Calculated properties

* strontium calcium silver oxide (SrCaAg₂O₄) (C2/m): PBEsol cell volume per atom 14.2 Å³/atom
* titanium nitride (Ti₄N₃) (I4/mmm), at 7.5 GPa: r2SCAN cell volume per atom 10.5 Å³/atom
* intermetallic IrCuAl₂ (Cmme), -2.4% uniaxial strain along [010]: PET-OMat-S (machine-learned potential) cell volume per atom 13.5 Å³/atom
* epsilon-ditungsten carbide, -1% biaxial strain in the (11-20) plane: PBEsol cell volume per atom 12.2 Å³/atom
* intermetallic NbWMo₂Rh₂ (Imm2): SevenNet-l3i5 (machine-learned potential) cell volume per atom 16.1 Å³/atom
* strontium lead tin oxide (SrPbSn₂O₆) (I4̄2m): HSE06 cell volume per atom 13.3 Å³/atom
* MnK₂Cl₄Br₂ (I4/mmm), +1.2% uniaxial strain along [001]: PBEsol cell volume per atom 26.2 Å³/atom
* CIN (R3m): r2SCAN+D3(BJ) cell volume per atom 25.7 Å³/atom
* SnCuNi₃Ca₂Si (P3m1): r2SCAN cell volume per atom 18.6 Å³/atom
* zinc manganese titanium oxide (ZnMn₂TiO₆) (R3): r2SCAN cell volume per atom 10.2 Å³/atom
* monoclinic benzene (C₆H₆), at 1.5 GPa: LDA cell volume per atom 7.6 Å³/atom [experiment: C6H6 (P21/c) at ambient pressure: volume = 8.51 Å³/atom (296 K, diffraction)]
* TiWSi₂C₄ (P3m1), P3m1 order with 20% unlike pairs: PET-OMAD-S (machine-learned potential) cell volume per atom 11.6 Å³/atom
* intermetallic Nb₂Ni (I4/mcm): PBEsol cell volume per atom 15.2 Å³/atom
* C₆H₂F₄O₂ (P2₁/c), at 1 GPa: r2SCAN+rVV10 cell volume per atom 9.6 Å³/atom
* FrKCuAuTe2 (P3m1): PET-MAD-S 1.6 (machine-learned potential) cell volume per atom 33.5 Å³/atom
* GaVO4 (Cmcm): PBEsol cell volume per atom 11.5 Å³/atom